Simulation summary

| Formula | Space group | Case | Theory | Remark | net magnetic moment μ [μB/atom] | measured |
|---|---|---|---|---|---|---|
| D03 GaFe₃ | - | - | WC | - | 1.54 | - |
| Mg₄Ca₂Eu₃Ba₃ | I4/mmm | - | rVV10+U | not the ground state | 1.84 | - |
| MnGa4 | Im-3m | at 2 GPa | WC | - | 0.00 | - |
| Co₂B | C2/m | - | r2SCAN | - | 0.85 | Co2B (I4/mcm): saturation moment per atom = 0.5222 μB (single crystal, easy-axis spontaneous magnetization from Arrott-Belov plots) |
| LiFeBa₂ | R3m | - | SCAN+rVV10 | - | 0.00 | - |
| V₄SiSe₈ | F4̄3m | - | r2SCAN | - | 0.31 | - |
| RuSrTeO₆ | P312 | -2.4% strain along [0001], no Poisson relaxation | HSEsol | - | 0.22 | - |
| VHfSc₂O | P4/mmm | at the lattice parameters of Sc₂HfNbO | HSE06 | - | 0.48 | - |
| Pt₆VTa | Cmmm | +2.4% equibiaxial strain in (001) | PBEsol | - | 0.08 | - |
| Mg₂Ni₅CoC₂ | I4/mmm | - | PBEsol+SOC | - | 0.10 | - |
| TaRuVO₆ | P4₂nm | - | MS0 | - | 0.11 | - |
| PdVGeSi | Pmn2₁ | at the lattice parameters of HfPdGeSi | optB86b-vdW | - | 0.27 | - |
| InCu₂O₄ | I4₁/a | - | BEEF-vdW | - | 0.09 | - |
| Cr₂PbO₆ | P3̄1m | - | SOGGA | - | 0.23 | - |
| NbCrSr₂O₆ | C2/m | - | r2SCAN | not the ground state | 0.30 | - |
| corundum-type V₂O₃ | - | under uniaxial strain of +2.4% in the [0001] direction | rVV10 | - | 0.49 | - |
| TiCoIrAl | Pmmm | - | r2SCAN | - | 0.25 | - |
| PbMnSc | P6₃/mmc | - | LDA (VWN) | - | 0.85 | - |
| Al₃CuTi₂ | R3̄m | +2.25% equibiaxial strain in (112̄0) | r2SCAN+D3(BJ) | - | 0.31 | - |
| VBr₂ | P3̄m1 | - | rVV10 | - | 1.00 | - |
| spinel CuGa2O4 | Fd-3m | - | rVV10 | - | 0.14 | - |
| Co2AgAl | P3m1 | - | r2SCAN | - | 0.91 | - |
| FeNa₂Br₄ | Cmmm | - | HISS | - | 0.57 | - |
| stannite-type CoCu₂SiS₄ | - | - | r2SCAN | not the ground state | 0.38 | - |